{"formula": "(110) orthorhombic TiSnSe4 surface", "sg": "Imma", "case": "slab thickness = 5.2 Å", "xc": "GGA-PBEsol", "electron affinity [eV]": 5.2}
{"formula": "(010) monoclinic AlBN2 surface", "sg": "Cm", "case": "slab thickness = 4.1 Å", "xc": "LDA", "electron affinity [eV]": 4.0}
{"formula": "(100) orthorhombic ordered CdSe0.5S0.5 surface", "sg": "Pmn21", "case": "slab thickness = 4.3 Å", "xc": "r²SCAN", "electron affinity [eV]": 3.7}
{"formula": "(100) Rh2O3(II)-type alumina surface", "case": "slab thickness = 7.1 Å", "observed": "Al2O3 (phase not stated): electron affinity = 1.92 eV", "xc": "LDA", "electron affinity [eV]": 2.4}
{"formula": "zinc-blende ZnSe", "sg": "F-43m", "case": "(110) surface, 8.0 Å film", "observed": "electron affinity = 4.12 eV ((110) face, photoemission ionisation energy minus band gap)", "xc": "HSE06@PBE", "electron affinity [eV]": 3.5}
{"formula": "(110) orthorhombic ordered Ge0.5Si0.5O2 surface", "sg": "C2221", "case": "slab thickness = 5.1 Å", "xc": "HSE06@PBE", "electron affinity [eV]": 3.7}
{"formula": "AgTaO3", "sg": "R-3c", "case": "(11-20) surface, 5.5 Å film", "xc": "r²SCAN", "electron affinity [eV]": 3.1}
{"formula": "monoclinic BiSbSe2Te", "sg": "C2/m", "case": "2D slab, 1-layer-thick film", "xc": "PBE0@PBE", "electron affinity [eV]": 4.2}
{"formula": "(010) monoclinic hafnium oxide surface", "case": "slab thickness = 10.3 Å", "observed": "HfO2 (phase not stated): electron affinity = 2.5 eV", "xc": "LAK", "electron affinity [eV]": 1.9}
{"formula": "BiSbS3", "sg": "P21/m", "case": "sheet, 2 layers", "xc": "PBE+D3(BJ)", "electron affinity [eV]": 5.2}
{"formula": "(11-20) trigonal In2AlSb3 surface", "sg": "P3m1", "case": "slab thickness = 6.8 Å", "xc": "r²SCAN", "electron affinity [eV]": 4.5}
{"formula": "(100) tetragonal LiBGeO4 surface", "sg": "I-4", "case": "slab thickness = 11.4 Å", "xc": "HSE06@PBE", "electron affinity [eV]": 3.4}